* C3Ge2Pb5 (R3m), 3 GPa: PET-OMat-S (machine-learned potential) volume per atom 22.7 A^3/atom
* Zr3HfO8 (Amm2), -1% uniaxial strain along [100]: DFT-PBE volume per atom 11.4 A^3/atom
* AlAs2Ga3N2 (Cmm2), (001)-plane biaxial strain: +0.5%: MACE-MPA-0 (machine-learned potential) (remark: doubtful: it relaxed to a cell whose proportions differ from the given one's by over 8%) volume per atom 16.7 A^3/atom
* Mg2O3Zn (Pmmm), 3 GPa: vdW-DF-C09 volume per atom 9.4 A^3/atom
* NaAgS (I4/mmm): DFT-PBE volume per atom 28.4 A^3/atom
* C3Nb3SiV (P3m1), [1-100] axis strained uniaxially by -3%: DFT-PBE volume per atom 11.9 A^3/atom
* HfO8TaZr2 (C222): DFT-PBEsol volume per atom 13.8 A^3/atom
* In3Ni2 (P-3m1), (11-20)-plane biaxial strain: +0.5%: DFT (LDA) volume per atom 17.0 A^3/atom [lab value: unstrained In3Ni2 (P-3m1): volume = 17.65 Å³/atom (diffraction)]